ordered InAs0.5Sb0.5 (P-4m2); PBE; mean atomic volume 33 Å3/atom
CoRu3Si8 (R-3m); PET-OMat-S (machine-learned potential); formation energy from the elements -0.3 eV atom⁻¹
Sc2MgO4 (R3m), at 10 GPa; rigid-ion Morse (force field); mean atomic volume 12 Å3/atom
BaSrHf2O6 (P4/mmm), biaxially strained by +0.8% in the (110) plane; PBE; theoretical minimum vertical band gap 3.951 eV
Fe (Im-3m); PBEsol; DOS near E_F (about ±0.2 eV) 0.921 states/eV per atom; avg. Fermi velocity v_F 4.363 10⁵ m/s; DOS spin polarization near E_F 40.99 %; max. atomic spin moment m_s 2.074 Bohr magnetons [measured: ordered moment 2.18 μB (for Fe, net of 3d and 4s parts, neutron diffraction)]
CaCdSnH2 (P3m1); PBEsol; minimum optical phonon frequency ω_min at the Γ point (imaginary modes negative) 55.60 cm^-1
Pb2Si6CGe7 (P3m1), P = 0.5 GPa; PBEsol; mean atomic volume 22 Å3/atom
BP (P63/mmc); r²SCAN+rVV10; mean atomic volume 16 Å3/atom [measured: BP (F-43m): volume 11.68 Å³/atom (diffraction)]
ordered ZnSe0.5Te0.5 (P-6m2); PBEsol; mean atomic volume 21 Å3/atom
Li7Ge2 (Cmmm), fixed Li7Sn2 cell; AM05; theoretical VBM–CBM gap 0.0 eV
Sr2TiMoO6 (I4/m), [100] axis strained by -4.5%, remaining dimensions unchanged; PBE (remark: doubtful); net spin moment 0.0 μB per atom
GeO2 (P4_12_12); MACE-MPA-0 (machine-learned potential); energy relative to the Fd-3m phase -107.4 meV/atom
Pb6SSe3Te2 (Pm); LAK (remark: doubtful); CBM effective mass 0.17 m₀
Co5AgCu2 (Pm), biaxially strained by +1.6% in the (100) plane; PBE; mean atomic volume 12 Å3/atom
RuNbO4 (Cmmm), [100] axis strained uniaxially by +0.8%; MACE-MPA-0 (machine-learned potential); mean atomic volume 12 Å3/atom
B2 NiAl (Pm-3m), -2% uniaxial strain along [111]; PBE; DOS near E_F (about ±0.2 eV) 0.418 states/eV per atom; avg. Fermi velocity v_F 7.293 10⁵ m/s; energy relative to the unstrained structure 4.654 meV/atom; uniaxial tensile stress (negative in compression) -6.113 GPa
gray As (R-3m), [1-100] axis strained uniaxially by -2.4%; PBE+D3(BJ); unit cell dimension a 3.729 angstrom; cell length c 10.17 angstrom; mass per unit volume 6.001 g/cm^3; average nearest-neighbour interatomic distance 2.509 angstrom; shortest center-to-vertex distance in the As coordination polyhedron 2.509 angstrom; maximum first-shell bond length around arsenic 2.538 angstrom [measured: unstrained As (grey metallic (rhombohedral), R-3m): density 5.72 g/cm³; unstrained As (α (metallic, rhombohedral), R-3m): a = 3.76, c = 10.548 Å (299 K)]
NiAs-type NiSb; r2SCAN (remark: without LO-TO splitting); top zone-centre optical mode 257 cm^-1
LaBiAl2O6 (R3); r2SCAN; CBM effective mass 0.39 m₀
GaVS4 (Cmcm), biaxially strained by +1.6% in the (001) plane; PBEsol; theoretical minimum vertical band gap 0.625 eV
ordered Mg0.5Hg0.5Se (P3m1); HSE06@PBE; theoretical minimum vertical band gap 1.168 eV
FeSbI (Pmn2_1); PBEsol+U; bulk modulus K 72 GPa
SnZnSSe, two-dimensional crystal; PBEsol; average nearest-neighbour interatomic distance 2.400 angstrom; z_max − z_min of the atomic positions 2.614 angstrom; unit cell dimension a 3.923 angstrom; unit cell dimension b 4.580 angstrom; mean bond length between the Zn site and its 3 nearest neighbours 2.318 angstrom
Ga (Cmce), biaxially strained by -2.4% in the (001) plane; PBEsol; minimum optical phonon frequency ω_min at the Γ point (imaginary modes negative) 88.27 cm^-1